| Compound | Space group | Case | Theory | Remark | Result | experimental value |
|---|---|---|---|---|---|---|
| TiZrCaSrO6 | P-42c, #112 | ε_[001] = +1%, uniaxial | LDA | - | hole mass (harmonic mean over directions) 1.056 m_e; energy relative to the unstrained cell 1.187 meV/atom; uniaxial stress, positive in tension 3.186 GPa | - |
| Sn2Pb3O7 | I4/mmm, #139 | - | PBEsol | - | volume 14 Å³ per atom | - |
| SnTiCd2O6 | R3, #146 | (0001) plane strained biaxially by -1% | PET-OMAD-S (machine-learned potential) | - | volume 12 Å³ per atom | - |
| rock-salt LiH | - | (111) plane strained biaxially by -3% | GW (G0W0 from PBE) | - | calculated band gap 4.8 eV | - |
| Ta2O5 | Cmmm, #65 | (001) plane strained biaxially by -1.6% | PBEsol | - | lowest optical phonon at the zone centre (negative if imaginary) -85.94 cm⁻¹ | - |
| ordered Ta1.5Nb0.5O5 | Pmm2, #25 | - | GLLB-SC | - | mean electron mass 0.76 electron masses | - |
| rutile GeO2 | P42/mnm, #136 | ε_[100] = +2%, uniaxial | rigid-ion Morse (force field) | - | volume 9 Å³ per atom | unstrained GeO2 (P42/mnm): volume = 9.23 Å³/atom (diffraction) |
| WS2 | - | 2D sheet, uniaxial Δa/a0 = +4.5%, with a the shortest lattice vector | PBE | without LO-TO splitting | top optical phonon 418 cm⁻¹ | - |
| LiPdZn2 | Fm-3m | at 5 GPa | PBEsol | - | elastic constant C44 82.47 GPa; Poisson's ratio (Hill average) 0.382 | - |
| Mg2CaAs2 | P-3m1, #164 | - | r²SCAN | - | bulk modulus 55 GPa | - |
| Ga2In2S2TeSe | P3, #143 | - | rev-vdW-DF2 | doubtful: it includes the strain energy of another functional's geometry | energy of formation -0.5 eV per atom | - |
| HgCs2O2 | I4/mmm, #139 | (001) plane strained biaxially by -2% | RPBE | - | calculated band gap 2.2 eV | - |
| AlSc2N3 | Immm, #71 | (001) plane strained biaxially by -3% | PBEsol | - | energy relative to the unstrained cell 31.45 meV/atom; mean in-plane stress, positive in tension -16.75 GPa | - |
| zinc-blende CuCl | F-43m, #216 | +1.5% biaxial (110) strain at constant perpendicular cell length | GFN1-xTB (tight binding) | without LO-TO splitting | top optical phonon 210 cm⁻¹ | unstrained CuCl (F-43m): highest zone-centre phonon = 166 cm⁻¹ (4.2 K, inelastic neutron scattering) |
| VBiO4 | P2/m, #10 | - | MACE-MPA-0 (machine-learned potential) | doubtful: it relaxed to a cell whose proportions differ from the given one's by over 8%; without LO-TO splitting | top optical phonon 534 cm⁻¹ | VBiO4 (monoclinic fergusonite-type (scheelite-derived), C2/c): highest zone-centre phonon = 830 cm⁻¹ (single crystal, 300 K, Raman spectroscopy) |
| HfTaSe4 | - | sheet, -1% uniaxial strain in its plane, at right angles to a shortest lattice vector | PBE | - | work function 4.8 eV | - |
| TaSbO5 | Amm2, #38 | - | HSE06@PBE | - | calculated band gap 2.7 eV | - |
| MnP-type NiSi | Pnma, #62 | (001) plane strained biaxially by +0.5% | PBEsol | - | density of states within about 0.2 eV of the Fermi level 0.260 states/eV per atom; energy relative to the unstrained cell 0.558 meV/atom; mean in-plane stress, positive in tension 1.522 GPa | - |
| NbTaLi2O6 | R-3, #148 | (0001) plane strained biaxially by -1% | PET-MAD-S 1.6 (machine-learned potential) | - | volume 10 Å³ per atom | - |
| Zr2SrBaO6 | P4/mmm, #123 | P4/mmm ordered phase, 33% dissimilar pairs | r²SCAN+rVV10 | doubtful: it includes the strain energy of another functional's geometry | energy relative to the Imm2 order 10.11 meV/atom | - |
| NbV2RuO8 | Cm, #8 | ε_[001] = +0.75%, uniaxial | PBEsol | - | longest distance from Nb to its first shell of neighbours 2.249 Å; mean transverse strain -0.204 % | - |
| Al2ScLaO6 | P-3m1, #164 | (10-10) plane strained biaxially by +1% | r²SCAN | - | hole mass (harmonic mean over directions) 1.738 m_e; energy relative to the unstrained cell 1.733 meV/atom; mean in-plane stress, positive in tension 2.318 GPa | - |
| NiPdPtFe | Pmmm, #47 | +2% [010] uniaxial strain, lateral dimensions fixed | PBEsol | - | mean distance to the nearest neighbour 2.631 Å; shortest distance from Pt to its first shell of neighbours 2.631 Å; longest distance from Pt to its first shell of neighbours 2.716 Å | - |
| Ge2ZrTiO6 | P4/mmm, #123 | pressure: 2 GPa | LDA | - | calculated smallest direct gap 1.459 eV | - |